Simulation summary

Crystal & Space group & System & Theory & Volume per atom [Å³/atom] & expt. \\
\hline
Sn2Pb3Si3 & Cmm2 & - & r2SCAN & 30.9 & - \\
ε-dititanium nitride & - & uniaxial strain ε = +0.75% along [110] & r2SCAN & 12.3 & unstrained Ti2N (P42/mnm): volume 12.37 Å³/atom (diffraction) \\